Calculated properties

Crystal; Symmetry; Case; Theory; Remark; Result; lab value
C14 Be2Mo; P63/mmc; -; HSE06; -; computed bandgap 0.0 eV; -
TiZnAl; P-6m2; -; PBEsol; -; "lowest ω_opt(Γ) (< 0 if imaginary) 103.9 cm-1; phonon-induced electrical resistivity parallel to the basal plane at 300 K 53.25 μΩ cm; c-axis resistivity due to electron-phonon scattering at 300 K 14.80 μΩ cm; e-ph coupling constant 0.233; 300 K electron mean free path 7.847 nm"; -
ZrCuSn; P63mc; +0.5% (0001) biaxial strain; r2SCAN; -; lowest ω_opt(Γ) (< 0 if imaginary) 93.30 cm-1; -
SrIrZn2; R3m; -3% (0001) biaxial strain; SG4; without LO-TO splitting; maximum zone-center phonon frequency (no LO-TO splitting) 271 cm-1; -
AgHg2InSe2S2; Cm; -; HISS+SOC; -; mean atomic volume 26 Å^3/atom; -
ordered ZnS0.6Te0.4; C2; -; PBEsol; -; E_form -0.6 eV atom⁻¹; -
ordered HgGeP1.5Sb0.5; C2; -; PET-MAD-S 1.6 (machine-learned potential); -; mean atomic volume 24 Å^3/atom; -
CaYTiPt2; I-4m2; -; r2SCAN+SOC; -; D(E) averaged from about 0.2 eV below to about 0.2 eV above E_F 0.781 states/eV per atom; -
Sr2Cu; I4/mmm; -; SevenNet-l3i5 (machine-learned potential); -; "Hill shear modulus 13.02 GPa; Hill-averaged Young's modulus 32.55 GPa; elastic constant C11 46.20 GPa; elastic constant C12 3.12 GPa; elastic constant C13 12.07 GPa; elastic constant C33 50.05 GPa"; -
LiHfIrSn; F-43m; -; PBEsol; -; mean atomic volume 16 Å^3/atom; -
Ti5Co; Cmmm; -; HSE06; -; lowest ω_opt(Γ) (< 0 if imaginary) 68.88 cm-1; -
RbAu3Te2; P-3m1; -; PET-MAD-S 1.6+D3(BJ) (machine-learned potential); -; lowest ω_opt(Γ) (< 0 if imaginary) 32.43 cm-1; -
SeAt; P-1; -; HSE06+D3(BJ); -; mean atomic volume 39 Å^3/atom; -
B4PAs2Sb; R3m; -; r2SCAN; -; "unit cell dimension a 3.426 Å; cell length c 33.65 Å; density 5.037 g/cc; average nearest-neighbor distance ⟨d_NN⟩ 2.052 Å"; -
V2AlC MAX phase; -; -; WC; -; D(E) averaged from about 0.2 eV below to about 0.2 eV above E_F 0.561 states/eV per atom; -
MgTe; Pmmn; -; M08-HX; -; computed direct band gap 5.160 eV; MgTe (F-43m): band gap 3.6 eV
SrZnW2O8; I-4; -; PBEsol; -; mean atomic volume 13 Å^3/atom; -
ZnHg3S4; Amm2; -; HSE06; -; computed bandgap 1.0 eV; -
LaCuSi3; Fmm2; -; HSE03; -; mean atomic volume 18 Å^3/atom; -
Sc3In2AlN6; P2/m; -; r2SCAN; -; "unit cell dimension a 5.525 Å; b-axis lattice constant 3.166 Å; cell length c 7.799 Å; density 5.789 g/cc; average nearest-neighbor distance ⟨d_NN⟩ 2.205 Å; interaxial angle β in the conventional cell 90.30 deg"; -
Fe7Ni; Im-3m; -; LDA; -; magnetic moment per atom 1.9 Bohr magnetons per atom; -
ordered Ge0.75Sn0.25O2; Cmmm; -; HSE06; -; computed direct band gap 3.299 eV; -
VNbC2; P-6m2; in the TaNbC2 lattice; HSE06; -; computed bandgap 0.0 eV; -
Ag4NiZn3; P4/mmm; -; r2SCAN; -; D(E) averaged from about 0.2 eV below to about 0.2 eV above E_F 0.387 states/eV per atom; -